Computed values

Crystal	Symmetry	Case	Theory	Remark	Result	lab value
Er1 Mn2 Si2	I4/mmm, no. 139	-	HSE06	-	D(E) averaged from about 0.2 eV below to about 0.2 eV above EF 1.009 states/eV per atom; spin polarization ratio near the Fermi energy -78.77 %; highest spin moment of any atom 4.006 μB	ordered moment = 8.9 μB (for Er)
Ni2 V3	I4/mmm, no. 139	+2% uniaxial strain parallel to [001]	PBEsol	-	D(E) averaged from about 0.2 eV below to about 0.2 eV above EF 0.899 states/eV per atom; strain energy Es 4.499 meV per atom; uniaxial tensile stress (negative in compression) 6.108 GPa	-
C1 N4 Ti5	P-6m2, no. 187	-	rev-vdW-DF2	-	D(E) averaged from about 0.2 eV below to about 0.2 eV above EF 0.827 states/eV per atom; spin polarization ratio near the Fermi energy 19.83 %; highest spin moment of any atom 0.336 μB	-
orthorhombic PtSi	Pnma	-	r²SCAN	-	D(E) averaged from about 0.2 eV below to about 0.2 eV above EF 0.227 states/eV per atom	-
Ti2Nb3	R-3m	on the lattice of Ti2W3	TPSS	-	D(E) averaged from about 0.2 eV below to about 0.2 eV above EF 1.431 states/eV per atom	-
Ti2Cr	Cmcm	+1.2% uniaxial strain along [010]	MN15-L	-	D(E) averaged from about 0.2 eV below to about 0.2 eV above EF 1.319 states/eV per atom	-
CoGe (cobalt monogermanide)	Pnma, no. 62	-	LDA	-	D(E) averaged from about 0.2 eV below to about 0.2 eV above EF 0.816 states/eV per atom	-
Ta4Nb4MnFe	Cmmm	-	r2SCAN+SOC	-	D(E) averaged from about 0.2 eV below to about 0.2 eV above EF 0.689 states/eV per atom	-
Ru2 Ti1	Fd-3m, no. 227	lattice fixed to that of TiCo2	HISS+SOC	-	D(E) averaged from about 0.2 eV below to about 0.2 eV above EF 0.694 states/eV per atom	-
Cu1 Sn2	Fm-3m, no. 225	-	r²SCAN	doubtful	D(E) averaged from about 0.2 eV below to about 0.2 eV above EF 0.472 states/eV per atom; ⟨vF⟩ 11.16 10⁵ m/s	-
ordered ZrAl0.5In0.5	I4/mmm, no. 139	lattice fixed to that of Zr2ZnIn	PBEsol	-	D(E) averaged from about 0.2 eV below to about 0.2 eV above EF 0.684 states/eV per atom; ⟨vF⟩ 4.412 10⁵ m/s; Drude plasma energy ħω_p averaged over directions 4.621 eV; in-plane Drude plasma frequency 5.143 eV; free-carrier plasma energy in the c direction 3.341 eV; orientationally averaged ρλ figure of merit 11.73 10⁻¹⁶ Ω m²	-
Zr2AgSi	P4/mmm	-	OFR2	-	D(E) averaged from about 0.2 eV below to about 0.2 eV above EF 0.753 states/eV per atom; ⟨vF⟩ 3.799 10⁵ m/s	-
B20 nickel monosilicide	P2_13, no. 198	-	r²SCAN	-	D(E) averaged from about 0.2 eV below to about 0.2 eV above EF 0.311 states/eV per atom	-
Al5 Rh1 Ru4	P4/m, no. 83	-	r²SCAN	-	D(E) averaged from about 0.2 eV below to about 0.2 eV above EF 0.658 states/eV per atom	-
Sc3S2	R-3m	-	r2SCAN+SOC	-	D(E) averaged from about 0.2 eV below to about 0.2 eV above EF 0.854 states/eV per atom	-
Nb	Im-3m	+0.75% uniaxial strain along [001]	PBEsol	-	D(E) averaged from about 0.2 eV below to about 0.2 eV above EF 1.514 states/eV per atom; ⟨vF⟩ 5.653 10⁵ m/s; Drude plasma energy ħω_p averaged over directions 9.402 eV; in-plane Drude plasma frequency 9.428 eV; free-carrier plasma energy in the c direction 9.350 eV; orientationally averaged ρλ figure of merit 3.837 10⁻¹⁶ Ω m²	unstrained Nb (Im-3m): plasma energy = 7.21 eV (from infrared Drude fit, optical), plasma energy = 7.91 eV (from infrared Drude fit, optical), product of resistivity and mean free path = 3.7 10⁻¹⁶ Ω m² (the empirical constant of Goodman and Kuhn)